Computed values

Task: estimate the DFT (PBEsol) result for tetragonal Sc3Y2N5 [I4/mmm].
Answer: bulk modulus B0 188 GPa

Q: What does DFT (PBE) give for rhombohedral Ti3Ta2Nb2N7 [R3m] (at 3 GPa)?
A: The density of states N(E) averaged over approximately EF ± 0.4 eV is 0.430 states/eV per atom.

Task: estimate the rigid-ion Morse (force field) result for tetragonal ZrSi3O8 [P-4m2] (-1.5% (001) biaxial strain).
Answer: atomic volume 20.2 Å³/atom

Task: estimate the HSE06@PBE result for trigonal CdZnS2 [P3m1] (+1% (0001) biaxial strain).
Answer: theoretical energy gap 2.44 eV

When MgCu2SiS4 (Pmn21) is measured, the band gap is 3.2 eV (powder, UV/Vis/NIR diffuse reflectance).
Task: estimate the PBE0 result for orthorhombic MgCu2SiS4 [Pmn2_1].
Answer: theoretical Eg (direct) 3.687 eV

Q: What does DFT (PBEsol) give for AgCu2Al2 [R3m]?
A: The out-of-plane (c-axis) ρλ product is 11.57 10⁻¹⁶ Ω m².

Task: estimate the DFT (PBEsol) result for orthorhombic ZrTiO4 [Pmma].
Answer: direction-averaged hole mass mh (harmonic mean) 1.744 m0

Q: What does r2SCAN meta-GGA give for AgCu2Al3 [Fmm2]?
A: The length of lattice vector a is 4.726 angstrom, the cell length b is 8.898 angstrom, the lattice parameter c is 8.411 angstrom, the ρ_calc is 5.933 g cm⁻³, the average nearest-neighbor distance ⟨dNN⟩ is 2.503 angstrom and the shortest bond length from Cu to its first coordination sphere is 2.363 angstrom.

Q: What does DFT (PBEsol) give for HgZnO2 [P3m1]?
A: The length of lattice vector a is 3.334 angstrom, the lattice parameter c is 5.922 angstrom, the ρ_calc is 8.677 g cm⁻³ and the average nearest-neighbor distance ⟨dNN⟩ is 2.012 angstrom.

Measurements on SnSe2 (P-3m1) find a smallest direct gap of 1.97 eV (CdI2 type, single crystal, 77 K, allowed direct transitions, optical absorption edge).
Q: What does PBE+D3(BJ) give for 1T-SnSe2 [P-3m1]?
A: The theoretical Eg (direct) is 0.840 eV.

Task: estimate the DFT-LDA result for tetragonal NaPb [P4/mmm].
Answer: density of states N(E) averaged over approximately EF ± 0.2 eV 0.443 states/eV per atom

As measured, ScNbO4 (P2/c) has an optical gap of 4.8 eV (from a fit with excitons, not a Tauc plot, at room temperature, by diffuse reflectance, on a powder).
Q: What does HSEsol give for tetragonal ScNbO4 [P-4m2]?
A: The theoretical Eg (direct) is 3.542 eV.

Task: estimate the PET-MAD-S 1.6+D3(BJ) (machine-learned potential) result for monoclinic Na8Ti3SnO12 [C2] (at 4 GPa).
Answer: atomic volume 10.6 Å³/atom

Q: What does EAM (force field) give for hexagonal CoNi4Cu5 [P-6m2] (-2.25% (0001) biaxial strain)?
A: The atomic volume is 11.1 Å³/atom.

Q: What does r2SCAN meta-GGA give for monoclinic TiSi2O6 [C2] (-1% (100) biaxial strain)?
A: The theoretical energy gap is 4.82 eV.

In the lab, In0.5Ga0.5N (alloy, wurtzite, P63mc) shows a band gap of 1.75 eV (film, 295 K, optical absorption).
Task: estimate the WC result for trigonal InGaN2 [P3m1].
Answer: theoretical energy gap 0.15 eV

Task: estimate the DFT (PBE) result for orthorhombic SnTiO4 [Cmmm].
Answer: ρ_calc 5.477 g cm⁻³, average nearest-neighbor distance ⟨dNN⟩ 2.001 angstrom, length of lattice vector a 6.706 angstrom, cell length b 6.730 angstrom, lattice parameter c 3.098 angstrom and average Sn-site bond length (6 nearest neighbors) 2.082 angstrom

Q: What does DFT (PBE) give for ZnGePAs [I212121] (+2% uniaxial strain along [010])?
A: The maximum distance from Ge to its first-shell neighbors is 2.466 angstrom and the average lateral strain is -0.592 %.

Task: estimate the DFT (PBE) result for WGeSi [Amm2] (+2% uniaxial strain along [010], other dimensions held) (remark: doubtful).
Answer: density of states N(E) averaged over approximately EF ± 0.4 eV 0.206 states/eV per atom

Task: estimate the GW (G0W0 from LDA) result for CO2 [Fd-3m].
Answer: theoretical energy gap 6.73 eV

Q: What does r2SCAN meta-GGA give for Th2N2Se [I4/mmm]?
A: The wavenumber of the lowest-lying optical phonon at the Brillouin zone centre (negative if imaginary) is 51.88 cm-1, the mean electronic dielectric constant ε∞ is 7.752 and the long-wavelength refractive index n∞ averaged over polarisation directions is 2.784.

Q: What does DFT (PBEsol) give for tetragonal BaIn2 [P4/nmm] (-4.5% axial strain in the [110] direction) (remark: doubtful)?
A: The total energy per atom referenced to zero strain is 9.545 meV/atom.

Task: estimate the DFT (PBEsol) result for tetragonal Pb2SnTiO6 [P4mm].
Answer: effective mass of electrons 0.49 m0

Task: estimate the SevenNet-0 (machine-learned potential) result for orthorhombic Mg2Zn3O5 [Imm2].
Answer: bulk modulus B0 123 GPa

Task: estimate the PBE+D3(BJ) result for VAsBr [P3m1] (-2% uniaxial strain along [1-100]).
Answer: theoretical energy gap 0.00 eV

Q: What does DFT (PBE) give for rock-salt ZrC?
A: The density of states N(E) averaged over approximately EF ± 0.2 eV is 0.154 states/eV per atom and the average band velocity magnitude at EF is 5.616 10⁵ m/s.

Q: What does r2SCAN meta-GGA give for Hf2ZrTiO8 [P-42m] (+1.2% biaxial strain in the (001) plane) (remark: doubtful)?
A: The effective mass of electrons is 2.84 m0.

Task: estimate the PW91 result for cubic BaTiO3 (+2.4% (001) biaxial strain) (remark: doubtful).
Answer: direction-averaged hole mass mh (harmonic mean) 1.216 m0

Q: What does GLLB-SC give for orthorhombic Ta2O5 [Pmmn] (-1.5% axial strain in the [001] direction)?
A: The direction-averaged hole mass mh (harmonic mean) is 2.191 m0.

Q: What does DFT (PBEsol) give for tetragonal Ni6CuAl [P4/mmm]?
A: The atomic volume is 10.7 Å³/atom.

Q: What does DFT (PBE) give for monoclinic GeSi2O6 [C2] ((001) plane strained biaxially by +2.4%, remaining dimensions unchanged) (remark: doubtful)?
A: The direction-averaged hole mass mh (harmonic mean) is 3.785 m0.

Task: estimate the vdW-DF result for cubic Na3LiBr4 [P-43m].
Answer: wavenumber of the lowest-lying optical phonon at the Brillouin zone centre (negative if imaginary) 54.64 cm-1